## zirconium(IV) sulfide (ZrS$_{2}$), atomically thin sheet, uniaxially strained by +2% along a shortest lattice vector
HSE06 hybrid DFT results
calculated smallest direct gap: 2.489 eV

## tetragonal hafnium zirconium oxide (Hf$_{3}$ZrO$_{8}$) (P$\bar{4}$2m)
HSE06@PBE results
calculated smallest direct gap: 6.460 eV

## orthorhombic yttrium scandium indium nitride (YSc$_{3}$InN$_{5}$) (Imm2)
r2SCAN meta-GGA results
calculated smallest direct gap: 1.126 eV

## trigonal Ga$_{6}$AsN$_{5}$ (P31m), (0001) in-plane biaxial strain of +2.4%
DFT (PBE) results
calculated smallest direct gap: 0.876 eV

## RbCl (Pm-3m), -2.4% biaxial strain in the (110) plane
HSE06@PBE results
calculated smallest direct gap: 6.603 eV
measured: unstrained RbCl (rock salt, Fm-3m): band gap = 8.5 eV (mostly low-temperature values)

## paraelectric lithium tantalate
HSE06@PBE results
calculated smallest direct gap: 5.215 eV
measured: LiTaO3 (R3c): smallest direct gap = 4.9 eV (298 K)

## rhombohedral indium aluminum oxide (In$_{3}$AlO$_{6}$) (R3), shear strain of +4.5% between the [11$\bar{2}$0] and [0001] directions
RPBE results
calculated smallest direct gap: 1.656 eV

## tetragonal magnesium zinc oxide (MgZnO$_{2}$) (P$\bar{4}$m2), shear strain of +1.5% between the [100] and [001] directions
GW (G0W0 from PBE) results
calculated smallest direct gap: 3.579 eV
measured: MgZnO2 (alloy, P63mc): band gap = 4.5 eV (film)

## defect chalcopyrite CdAl$_{2}$Te$_{4}$
HSE06@PBE results
calculated smallest direct gap: 2.303 eV

## rhombohedral SiGe (R$\bar{3}$m), (0001) in-plane biaxial strain of -1%
HSE06 hybrid DFT results
calculated smallest direct gap: 1.191 eV

## orthorhombic SnGeO$_{2}$ (Cmc2$_{1}$), under 4 GPa
HSE06@PBE results
calculated smallest direct gap: 2.607 eV

## Sc4InAl3N8 (C2/m)
HSE06 hybrid DFT results
calculated smallest direct gap: 2.604 eV

## WSSe, atomically thin sheet, in-plane strain: +0.8%, biaxial
PBE0@PBE results
calculated smallest direct gap: 2.879 eV

## Mo2Se3Te (P3m1)
DFT-LDA results
calculated smallest direct gap: 1.123 eV
measured: Mo2Se3Te (alloy, P63/mmc): optical gap = 1.42 eV (1 layer, photoluminescence peak)

## WMoS4 (Pm), +0.75% biaxial strain in the (001) plane
GW (G0W0 from PBEsol) results
calculated smallest direct gap: 2.037 eV
measured: unstrained Mo0.5W0.5S2 (alloy, P63/mmc): smallest direct gap = 1.86 eV (300 K, A exciton transition energy, exciton binding not added)

## rhombohedral Li$_{2}$GeWO$_{6}$ (R$\bar{3}$), (10$\bar{1}$0) in-plane biaxial strain of +3.6%
DFT (PBE) results
calculated smallest direct gap: 2.746 eV

## rhombohedral Cd$_{2}$Zn$_{3}$S$_{4}$Se (R3m), (0001) plane strained biaxially by -3.6%, remaining dimensions unchanged
DFT (PBEsol) results
calculated smallest direct gap: 0.691 eV

## rhombohedral Tl$_{6}$TeO$_{6}$ (R$\bar{3}$)
HSE06@PBE results
calculated smallest direct gap: 2.442 eV

## GeHf2N4 (Pm)
HSE06@PBE results
calculated smallest direct gap: 2.759 eV

## monoclinic Ge$_{3}$Si$_{3}$N$_{8}$ (Pm), (010) plane strained biaxially by +1.6%, remaining dimensions unchanged
HSE06@PBE results
calculated smallest direct gap: 4.482 eV

## monoclinic Ba$_{2}$Sb$_{2}$O$_{5}$ (P2$_{1}$/c)
HSE06@PBE results
calculated smallest direct gap: 2.650 eV

## orthorhombic digold trioxide (Au$_{2}$O$_{3}$) (Fdd2)
r2SCAN meta-GGA results
calculated smallest direct gap: 1.512 eV

## β-tridymite silicon dioxide (P6$_{3}$/mmc), (10$\bar{1}$0) in-plane biaxial strain of -0.8%
HSE06@PBE results
calculated smallest direct gap: 7.215 eV
measured: unstrained SiO2 (P42/mnm): optical gap = 8.75 eV (single crystal, 290 K, optical absorption threshold)

## tetragonal Cs$_{2}$CuSbF$_{6}$ (P4/mmm), under 10 GPa
PBE0 results
calculated smallest direct gap: 0.647 eV

## Zr5SiN8 (I-4)
PBE0@PBE results
calculated smallest direct gap: 3.255 eV

## famatinite Ga$_{3}$AlAs$_{4}$, uniaxial ε_[100] = +3%, ε$_{⊥}$ = 0
DFT (PBEsol) results
calculated smallest direct gap: 0.470 eV
measured: Ga0.75Al0.25As (alloy, F-43m): band gap = 1.81 eV (film, 300 K, direct, reflectivity)

## zinc-blende lead sulphide
HSE06 hybrid DFT results
calculated smallest direct gap: 1.806 eV
measured: PbS (rocksalt, Fm-3m): smallest direct gap = 0.41 eV (300 K)

## vacancy-ordered double perovskite cesium hexachlorostannate(IV), under 1 GPa
HSE06@PBE results
calculated smallest direct gap: 3.932 eV
measured: Cs2SnCl6 (vacancy-ordered double perovskite, Fm-3m) at ambient pressure: band gap = 3.9 eV

## Ga5AlP4As2 (Cm)
HSE06@PBE results
calculated smallest direct gap: 2.165 eV

## trigonal lutetium yttrium oxide (LuYO$_{3}$) (P3m1)
HSE06@PBE results
calculated smallest direct gap: 6.267 eV

## w-boron nitride, shear strain of +3.38% between the [1$\bar{1}$00] and [11$\bar{2}$0] directions
HSE06 hybrid DFT results
calculated smallest direct gap: 9.528 eV
measured: BN (hexagonal (h-BN), P63/mmc): smallest direct gap = 6.4 eV (film, 300 K, photocurrent spectroscopy)

## hexagonal WMoS$_{2}$Se$_{2}$ (P$\bar{6}$m2)
PBE+D3(BJ) results
calculated smallest direct gap: 0.693 eV
measured: WMoS2Se2 (alloy, P63/mmc): optical gap = 1.74 eV (nanostructure, UV-Vis absorbance)